Formula; Space group; Theory; ΔE_f [eV atom⁻¹]; experiment
Po2Te; P4/mmm; DFT-r2SCAN; 0.04; -
trigonal In2Ba3Te4; #164; DFT-r2SCAN; -1.48; -
TcN; F-43m; r²SCAN+rVV10; -0.03; -
triclinic Rh15FeO24; #1; r²SCAN+U; -1.02; -
monoclinic ZnMgCl4; #14; DFT-r2SCAN; -1.74; -
Sc2SeS; R3m; DFT-r2SCAN; -1.98; -
HfSiO4; P6422; PBE0; -3.14; HfSiO4 (I41/amd): formation enthalpy -2050 kJ/mol (powder, 298 K, drop solution calorimetry)
Cs2HgPdF6; Fm-3m; DFT-r2SCAN; -2.16; -
orthorhombic HfPbO4; #18; DFT-HSE06; -2.16; -
PbAuF5; C2/c; r²SCAN+rVV10; -1.79; -
monoclinic V2TiCrRbO8; #8; r²SCAN+U; -2.64; -
tetragonal Pt4Pd8Zr3Sc; #139; DFT-r2SCAN; -0.98; -
orthorhombic RuRe2B; #63; DFT-r2SCAN; -0.18; -
monoclinic NiNa4O3; #14; r²SCAN+U; -1.28; -
Li2Ag4As2TeS7; Pm; DFT-r2SCAN; -0.38; -
monoclinic barium iodate; #15; r²SCAN+rVV10; -1.20; formation enthalpy -997.5 kJ/mol (298 K)